First-principles data

Ti5W2HfC8 (space group #12), neutral vacancy on the Ti sublattice (site 3 of 3), 32-atom cell, chemical potentials of the pure elements
functional: PET-OMat-S (machine-learned potential)
formation energy: 7.53 eV

W2TaCN2 (space group #8)
functional: DFT (PBEsol)
remark: doubtful: it includes the strain energy of another functional's geometry
formation energy: -0.67 eV per atom

ZnPbS2 (space group #160)
functional: r2SCAN meta-GGA
lattice constant a: 3.894 Å
lattice constant c: 22.05 Å
density: 5.794 g/cm³
mean distance to the nearest neighbour: 2.459 Å
shortest distance between two atoms: 2.365 Å

MoSiC2 (space group #186), substitutional Ga on the Si site, 1/8 substitution
functional: DFT (PBE)
lattice constant a: 3.138 Å
lattice constant c: 11.14 Å
mean distance from the doped site to its 4 nearest neighbours: 2.037 Å
change in volume per atom: 1.185 %

GeSi4C (space group #8), substitutional N on the C site, 1/6 substitution
functional: DFT (PBE)
substitution energy: -0.36 eV

Ga3Lu (space group #221)
functional: DFT (PBEsol)
remark: doubtful: it includes the strain energy of another functional's geometry
formation energy: -0.52 eV per atom
observed: formation enthalpy -209 kJ/mol (high-temperature direct synthesis calorimetry)

GaInSb2(11-20) surface (space group #156), slab thickness = 4.5 Å
functional: DFT (PBEsol)
mean distance to the nearest neighbour: 2.649 Å
distance between the film's outermost nuclei: 3.028 Å
shortest distance between two atoms: 2.604 Å

GeSb2Se4, neutral vacancy on the Se sublattice (site 3 of 4) in a sheet, 28-atom cell, chemical potentials of the pure elements
functional: SevenNet-0 (machine-learned potential)
remark: doubtful: it includes the strain energy of another functional's geometry
formation energy: 0.93 eV

Zn2SSe (space group #156)
functional: DFT-LDA
volume: 20.6 Å³ per atom

rutile-type silicon dioxide, substitutional F on the O site, F doping level: 6.25%
functional: r2SCAN meta-GGA
calculated widest gap near the Fermi level: 4.416 eV
calculated gap between filled and empty levels: 0.000 eV
observed: undoped SiO2 (P42/mnm): optical gap 8.75 eV (single crystal, 290 K, optical absorption threshold)

Ga5In3N8 (space group #156), substitutional Zn on the In site (site 2 of 3), Zn doping level: 16.7%
functional: PBEsol+D3
calculated gap between filled and empty levels: 0.000 eV

Na2LiGaAs2 (space group Cmce), Ge substituting for As (site 1 of 2), 1 in 8
functional: DFT (PBE)
substitution energy: 1.55 eV